As measured, Rb2MnCl4 (I4/mmm) has an ordered moment of 4.4 μB (tetragonal, for Mn, 4.2 K). According to LDA, Rb2MnCl4 (space group I4/mmm) has a largest spin moment on one atom of 4.237 μB, a magnetocrystalline anisotropy (positive for an easy axis) of -0.004 meV/atom, a magnetocrystalline anisotropy per volume (positive for an easy axis) of -0.024 MJ/m³ and an orbital moment of the most magnetic element of 0.006 μB. According to r2SCAN+rVV10, MnGeO2 (space group Cmc21) (+2% biaxial strain in the (010) plane) has a largest spin moment on one atom of 4.390 μB, an energy relative to the unstrained cell of 4.220 meV/atom and a mean in-plane stress, positive in tension of 2.663 GPa. At the v2-sregTM level, rhombohedral chromium molybdenum fluoride CrMoF6 (space group No. 148) shows a largest spin moment on one atom of 2.956 μB. According to GGA-PBEsol, RaMoF6 (space group R-3m) has a largest spin moment on one atom of 1.673 μB. According to GGA-PBEsol, trigonal rubidium iron gallium fluoride RbFeGaF6 (space group No. 149) (strained +1.2% in shear between [0001] and [1-100]) has a largest spin moment on one atom of 3.521 μB and a shear stress of 0.139 GPa. Experiment gives BiFeO3 (R3c) an ordered moment of 3.9 μB (for Fe, give or take 0.2, including the spin that spreads onto neighbouring oxygen, at 5 K, by inelastic neutron scattering, on a single crystal). According to PBEsol+SOC, tetragonal bismuth iron oxide BiFeO3 (space group No. 99) (uniaxial strain ∥ [110]: +2.4%) has a largest spin moment on one atom of 3.678 μB and a largest orbital moment on one atom, in size of 0.023 μB. According to GGA-PBEsol, monoclinic Fe2O7P2 (space group No. 14) has a largest spin moment on one atom of 3.527 μB. According to r²SCAN, Co2Pt (space group Cmcm) (spins parallel) has a largest spin moment on one atom of 2.084 μB. At the GGA-PBEsol level, orthorhombic copper molybdenum oxide CuMoO4 (space group No. 63) shows a largest spin moment on one atom of 0.608 μB. Experiment gives CrB2 (hexagonal C32 (AlB2-type), P6/mmm) an ordered moment of 0.5 μB (single crystal, for Cr, neutron scattering). At the MGGAC level, orthorhombic chromium boride CrB2 (space group No. 65) (AFM ↑↓↑↓) shows a largest spin moment on one atom of 2.078 μB. According to WC, triclinic F2FeO8P2V (space group No. 2) has a largest spin moment on one atom of 4.028 μB. At the r²SCAN level, trigonal IrPt4Ag3 intermetallic (space group No. 156) ((0001) biaxial strain, ε∥ = +1.5%, ε⊥ = 0) (remark: doubtful) shows a largest spin moment on one atom of 0.716 μB. At the rVV10 level, monoclinic C14H20CuF12N2O2 (space group No. 13) (pressurized to 1.5 GPa) shows a largest spin moment on one atom of 0.554 μB. When unstrained Ca3NiMnO6 (R-3c) is measured, the ordered moment is 2.2 μB (for Mn, neutron powder diffraction). According to LAK, rhombohedral calcium nickel manganese oxide Ca3NiMnO6 (space group No. 167) (under biaxial strain of -3.6% in the (11-20) plane) (remark: not the ground state) has a largest spin moment on one atom of 2.723 μB. At the r2SCAN+rVV10 level, CrSiO3 (space group Pmma) (remark: not the ground state) shows a largest spin moment on one atom of 3.690 μB. At the HSE level, tetragonal ClEuH (space group No. 129) (uniaxial strain ∥ [110]: -0.5%) shows a largest spin moment on one atom of 6.814 μB.